* tetragonal Rh2CdIn [P4/mmm, no. 123]: optB88-vdW formation energy from the elements -0.3 eV/atom
* monoclinic Y4In2O9 [Cm, no. 8]: DFT (PBEsol) static k value 21
* MgTa2O6 [P42/mnm], -1.6% uniaxial strain along [110]: DFT (PBEsol) calculated smallest direct gap 3.052 eV; vs experiment: unstrained MgTa2O6 (P42/mnm): band gap 4.28 eV (absorption edge in optical transmission)
* monoclinic Ba2Sr3CaO6 [C2/m, no. 12]: HSE06 hybrid DFT (remark: doubtful: it includes the strain energy of another functional's geometry) mixing energy relative to SrCaO2 and BaSrO2 in the P4/mmm structure 3.048 meV/atom
* Ba2TiTaO6 [Fm-3m]: TPSS density of states within about 0.2 eV of the Fermi energy 0.228 states/eV per atom
* orthorhombic Cr2Sn3Ge [Amm2, no. 38]: DFT-LDA (remark: doubtful: it includes the strain energy of another functional's geometry) mixing energy relative to CrSn2 and CrGe2 in the I4/mmm structure 44.06 meV/atom
* Sr2LaTaO6 [R-3]: CAM-B3LYP calculated smallest direct gap 8.580 eV, VRH shear modulus G 54.63 GPa, polycrystalline Young's modulus (Hill) 143.9 GPa, c11 238.1 GPa, c12 109.5 GPa, c13 74.97 GPa
* Ta2TiIr [Fm-3m]: DFT (PBEsol) c44 80.06 GPa, Poisson's ratio νH in the Hill approximation 0.340, longitudinal wave velocity of the polycrystalline aggregate 4.720 km s⁻¹, polycrystalline shear wave velocity 2.322 km s⁻¹, Debye temperature ΘD from the average sound velocity 308.7 K
* monoclinic GaSb2BP4 [Pm, no. 6]: DFT (PBEsol) formation energy from the elements 0.0 eV/atom
* PdAuIn2 [P-3m1]: HSE06 hybrid DFT volume 21 A^3/atom
* monoclinic YWN3 [P21/m, no. 11]: r2SCAN meta-GGA static k value 19
* trigonal Ti3S2Se4 [P-3m1, no. 164]: rev-vdW-DF2 c33 44.79 GPa, c44 15.82 GPa, Poisson's ratio νH in the Hill approximation 0.225
* cubic FeAu7 [Fm-3m, no. 225]: HSE06 hybrid DFT (remark: not the ground state) lowest zone-center optical phonon frequency (negative if imaginary) 45.16 cm-1
* triclinic MgCdZnSe3 [P1, no. 1]: vdW-DF2 volume 28 A^3/atom
* tetragonal In2Al2SbAs3 [P-4m2, no. 115], +1.5% uniaxial strain along [001]: DFT (PBEsol) E(ε) − E(0) 0.955 meV/atom, uniaxial normal stress (compression negative) 0.778 GPa
* PdAgC2 [R-3m]: DFT (PBEsol) bulk resistivity × MFP, directional mean 12.32 10⁻¹⁶ Ω m², in-plane ρ0 × λ (⊥ c) 10.97 10⁻¹⁶ Ω m², ρλ figure of merit for c-axis transport 16.36 10⁻¹⁶ Ω m², Poisson's ratio νH in the Hill approximation 0.411, longitudinal wave velocity of the polycrystalline aggregate 5.114 km s⁻¹, polycrystalline shear wave velocity 1.984 km s⁻¹
* trigonal Mg3Zn3S5Se [P3m1, no. 156]: DFT-LDA electron effective mass m* 0.17 m_e
* monoclinic Cd2HgAsI3 [Pm, no. 6]: r²SCAN+D3(BJ) (remark: doubtful: it includes the strain energy of another functional's geometry) formation energy from the elements -0.6 eV/atom
* trigonal LiRhS2 [P-3m1, no. 164]: PET-MAD-S 1.6+D3(BJ) (machine-learned potential) (remark: without LO-TO splitting) highest phonon wavenumber at q = 0 (without LO–TO splitting) 371 cm-1
* trigonal TaNbSiC3 [P3m1, no. 156]: r2SCAN meta-GGA lowest zone-center optical phonon frequency (negative if imaginary) 78.29 cm-1
* trigonal Sc2NiGa3 [P3m1, no. 156]: DFT-LDA (remark: doubtful: it includes the strain energy of another functional's geometry) formation energy from the elements -0.7 eV/atom
* orthorhombic SrCaFe4Ge4 [Cmmm, no. 65]: r2SCAN meta-GGA magnetic moment per atom 1.1 μB/atom
* orthorhombic LaYPt2 [Amm2, no. 38]: r2SCAN meta-GGA volume 24 A^3/atom
* iridarsenite (IrAs2): HSE06 hybrid DFT calculated band gap 1.3 eV; vs experiment: optical gap 1.0 eV (arsenopyrite type, powder, 298 K, approximate value, diffuse reflectance)
* monoclinic Ag2InGaSe2Te2 [C2, no. 5], +2% biaxial strain in the (001) plane: HSE06 hybrid DFT volume 30 A^3/atom
* monoclinic Pd3Si [C2/m, no. 12]: HSE06 hybrid DFT volume 14 A^3/atom
* orthorhombic ZrTi2Co6Ge3 [Immm, no. 71]: PET-OMat-S (machine-learned potential) polycrystalline shear wave velocity 2.959 km s⁻¹, Debye temperature ΘD from the average sound velocity 420.0 K
* monoclinic TlSbF6 [C2/m, no. 12], -1% biaxial strain in the (001) plane: DFT (PBEsol) lowest zone-center optical phonon frequency (negative if imaginary) 25.45 cm-1, mean high-frequency relative permittivity 2.276, direction-averaged n(0) 1.509
* monoclinic HgSn2ZnTe4 [C2/m, no. 12]: SOGGA density of states within about 0.2 eV of the Fermi energy 0.373 states/eV per atom
* monoclinic ZnGaAlS2O2 [C2, no. 5], +1% biaxial strain in the (001) plane: MACE-MPA-0 (machine-learned potential) lowest zone-center optical phonon frequency (negative if imaginary) 82.15 cm-1
* rhombohedral KLiSe6At2 [R3, no. 146]: HSE06 hybrid DFT (remark: without LO-TO splitting) highest phonon wavenumber at q = 0 (without LO–TO splitting) 363 cm-1
* Sn4GeSeTe4 [R3m]: r2SCAN meta-GGA formation energy from the elements -0.2 eV/atom